Calculated properties

## C15 TaCo₂
DFT-PBE results
magnetic moment: 0.2 μB per atom

## FeNi (space group #166)
LDA (VWN) results
magnetic moment: 1.6 μB per atom
observed: Fe0.5Ni0.5 (alloy, Fm-3m): saturation moment per atom = 1.69 μB (experimental value quoted from Swartzendruber et al.)

## shandite Co₃Sn₂S₂
DFT (LDA) results
magnetic moment: 0.1 μB per atom
observed: saturation moment per atom = 0.12 μB (shandite, single crystal, 5 K, VSM hysteresis loop with fit)

## HgFe₂As₄O₁₄ (space group #2)
DFT-r2SCAN results
magnetic moment: 0.0 μB per atom

## Ba₂MnCoO₆ (space group #123)
DFT-PBE results
magnetic moment: 0.6 μB per atom

## ordered Ta₀.₅Nb₀.₅Co₂ (space group #216)
DFT-PBEsol results
magnetic moment: 0.1 μB per atom

## EuSrAsI (space group #160), sheared by +6.75% between the [11̄00] and [0001] axes
WC results
magnetic moment: 1.7 μB per atom

## Co₂OS (space group #115), AFM, alternating (110) planes
DFT-PBE results
magnetic moment: 0.0 μB per atom

## lithium chromium diphosphate (space group #4)
DFT-r2SCAN results
magnetic moment: 0.3 μB per atom

## iron dichloride (space group #12), under biaxial strain of -3% in the (001) plane
DFT-PBEsol results
remark: not the ground state
magnetic moment: 0.0 μB per atom
observed: unstrained FeCl2 (R-3m): saturation moment per atom = 1.467 μB (single crystal, in a saturating field, 4.2 K, saturation magnetisation above the metamagnetic transition)

## K2NiF4 (space group I4/mmm)
PBE0 results
magnetic moment: 0.0 μB per atom

## Ti₄Fe₂CN (space group #164)
DFT-r2SCAN results
magnetic moment: 0.3 μB per atom